{"formula": "L12 UPb₃", "xc": "PBEsol", "remark": "not the ground state", "bulk modulus [GPa]": 64}
{"formula": "MgAg₂SnS₄", "sg": "P4̄2m, No. 111", "xc": "PBEsol", "volume [Å³ per atom]": 23.2}
{"formula": "BrI", "sg": "Cmcm, No. 63", "case": "-1% biaxial strain in the (001) plane", "xc": "LDA", "remark": "doubtful", "hole mass (harmonic mean over directions) [m_e]": 1.625}
{"formula": "PtFe₆Ni₇", "sg": "P4/mmm, No. 123", "case": "at 1.5 GPa", "xc": "PBEsol", "net magnetic moment [μB per atom]": 1.43}
{"formula": "C₄H₉N₇", "sg": "P2₁/m, No. 11", "case": "at 2 GPa", "xc": "rVV10", "volume [Å³ per atom]": 8.1, "experiment": "C4H9N7 (P21/m) at ambient pressure: volume = 9.42 Å³/atom (273 K, diffraction)"}
{"formula": "Sr₂UP₂O₁₀", "sg": "C2/m, No. 12", "xc": "r²SCAN", "hole mass (harmonic mean over directions) [m_e]": 3.037}
{"formula": "WHfSSe₂Te", "sg": "P3m1, No. 156", "xc": "r2SCAN+rVV10", "density of states within about 0.4 eV of the Fermi level [states/eV per atom]": 0.245}
{"formula": "Ba₂Pd₃P₃", "sg": "Immm, No. 71", "xc": "HSE06", "formation energy [eV per atom]": -1.00}